DFT results

Sn₃Ge₅ (P4̄3m); r²SCAN; electronic density of states near the Fermi level (within about 0.2 eV) 0.030 states/eV per atom
Cd3HgS4 (P3m1), -2% uniaxial strain along [11-20]; r²SCAN; cell length a 4.187 Å; lattice parameter c 13.64 Å; density ρ 5.422 g/cm^3; mean nearest-neighbor separation 2.546 Å; distance from mercury to the closest atom in its first coordination shell 2.558 Å; maximum first-shell bond length around mercury 2.566 Å
FeOsBi₂I₂ (P2/m), under biaxial strain of +3% in the (100) plane; GGA-PBE; electronic density of states near the Fermi level (within about 0.2 eV) 0.762 states/eV per atom; spin polarisation of the electronic states near the Fermi level -15.07 %; maximum local spin moment 1.978 Bohr magnetons
PtNi₃Al₄ (Pm); GGA-PBEsol; distance from aluminum to the closest atom in its first coordination shell 2.379 Å; maximum first-shell bond length around aluminum 2.955 Å
GaTaCGe (P3m1); GGA-PBEsol (remark: doubtful); lattice parameter c 14.73 Å
MnFePb₄ (I422); GGA-PBEsol; volume 21.8 Å3/atom
CaPbZr₂S₆ (Pmm2); HSE06@PBE; computed min. direct gap 1.974 eV
Zn2TeS (P-4m2); r²SCAN; directionally averaged hole effective mass (harmonic mean) 0.283 m₀
MnCoF₄ (Cmm2), uniaxially strained by -1.6% along [010]; GGA-PBE; computed E_g 0.59 eV
CdPbAs₂ (Aem2); SCAN; electronic density of states near the Fermi level (within about 0.4 eV) 0.141 states/eV per atom
Ti₂InN MAX phase; rSCAN; electronic density of states near the Fermi level (within about 0.2 eV) 0.538 states/eV per atom
Y₃Sc₂GaN₆ (P3m1); MACE-MPA-0 (machine-learned potential); volume 12.8 Å3/atom
Ba₂TiVS₆ (P3̄m1), uniaxially strained by +0.75% along [112̄0]; GGA-PBEsol; computed E_g 0.00 eV
CSi3 (P-4m2), at 3 GPa; GGA-PBE; cell length a 3.411 Å; lattice parameter c 4.996 Å; density ρ 2.750 g/cm^3; mean nearest-neighbor separation 2.051 Å; distance from silicon to the closest atom in its first coordination shell 1.978 Å; maximum first-shell bond length around silicon 2.268 Å
Sb₂Se₂Te (R3̄m); HSE; computed min. direct gap 0.417 eV
Ca2ZrSnO6 (R3m), on the lattice of Pb2ZrSnO6; GGA-PBEsol; directionally averaged hole effective mass (harmonic mean) 1.460 m₀
CsCl-type ZnGd; LDA; volume 21.3 Å3/atom; vs measured: volume 23.68 Å³/atom (diffraction)
MnVNP (Cc), under biaxial strain of -0.8% in the (001) plane; GGA-PBEsol; ΔE vs. the undeformed cell 1.187 meV per atom; mean in-plane stress σ_∥ (positive = tensile) -1.996 GPa
Si₃C₅, 2D sheet, in-plane ε_xx = ε_yy = +1.6%; GGA-PBE; mean nearest-neighbor separation 1.605 Å; thickness between the outermost atoms 3.160 Å; distance from carbon to the closest atom in its first coordination shell 1.375 Å; maximum first-shell bond length around carbon 1.759 Å
W₂Mo₂SeTe₇ (Pm), uniaxially strained by -0.5% along [010]; rev-vdW-DF2; volume 24.8 Å3/atom
CoCuAl₃ (P3m1), under biaxial strain of +1% in the (112̄0) plane; EAM (force field); ΔE vs. the undeformed cell 0.548 meV per atom; mean in-plane stress σ_∥ (positive = tensile) 0.514 GPa
VPtTe₄ (P2/m), at a pressure of 8 GPa; GGA-PBEsol; maximum first-shell bond length around platinum 2.689 Å; relative volume change -10.34 %
Hf₂TiVO₈ (P2/m), +1.5% [001]/[010] shear strain; GGA-PBE; net magnetization 0.08 Bohr magnetons per atom
PdNi₂Si₃ (P4mm); GGA-PBE; electronic density of states near the Fermi level (within about 0.4 eV) 0.277 states/eV per atom
Sb₂GaPAs₂ (Imm2); GGA-PBEsol; volume 26.7 Å3/atom
Ru₂CoRh (Pmm2); WC (remark: not the ground state); electronic density of states near the Fermi level (within about 0.2 eV) 1.179 states/eV per atom; average v_F 3.428 10⁵ m/s; spin polarisation of the electronic states near the Fermi level 5.09 %; maximum local spin moment 0.902 Bohr magnetons
SnGe₃S₄ (C2/m); r²SCAN; distance from germanium to the closest atom in its first coordination shell 2.491 Å; maximum first-shell bond length around germanium 3.069 Å
CaIn₂Si₂ (P4mm), uniaxially strained by +1% along [001]; GGA-PBEsol; electronic density of states near the Fermi level (within about 0.2 eV) 0.165 states/eV per atom; ΔE vs. the undeformed cell 0.326 meV per atom; uniaxial tensile stress (negative in compression) 0.558 GPa
CoF2 (P42/mnm); PET-OMat-S (machine-learned potential); volume 12.1 Å3/atom; vs measured: volume 11.68 Å³/atom (diffraction)
Mn₂Co₃Ni₃ (Pmm2); r²SCAN; electronic density of states near the Fermi level (within about 0.2 eV) 0.719 states/eV per atom; spin polarisation of the electronic states near the Fermi level -31.81 %; maximum local spin moment 3.350 Bohr magnetons
HfZr₂CrF₁₂ (R3̄m), biaxially strained by +3.6% in the (0001) plane, cell otherwise fixed; GGA-PBEsol (remark: doubtful); spin polarisation of the electronic states near the Fermi level 29.24 %
HfNb3C4 (Pmmn); GGA-PBEsol; density ρ 9.318 g/cm^3; mean nearest-neighbor separation 2.225 Å; cell length a 3.139 Å; lattice constant b 5.269 Å; lattice parameter c 10.89 Å; average C-site bond length (12 nearest neighbors) 2.595 Å